DFT results

formula  space group  case  experiment  functional  remark  magnetic moment [μB per atom]
Co₂NiPd  P2₁/m, monoclinic  -  -  DFT (PBEsol)  -  1.11
Fe₇Sn₇F₃₄  C2/m, monoclinic  -  -  DFT-LDA  not the ground state  0.71
FeV2TeSe5  Cm  on the lattice of FeV2TeS5  -  rVV10  -  0.21
FeNi₄Zn₂Sn  P4/mmm, tetragonal  -  -  DFT (PBEsol)  not the ground state  0.43
Ta2W3Co4  P-3m1  -  -  DFT (PBEsol)  -  0.76
L10 CoPt  P4/mmm, tetragonal  under biaxial strain of -2.25% in the (001) plane  unstrained CoPt (P4/mmm): net moment 1.2 μB/atom  OFR2  -  1.10
hexagonal Mn₃Sn  -  at a pressure of 2 GPa  -  DFT-LDA  -  2.28
YCrFeCoC  Pmmm, orthorhombic  under biaxial strain of -4.5% in the (001) plane  -  optPBE-vdW  -  0.25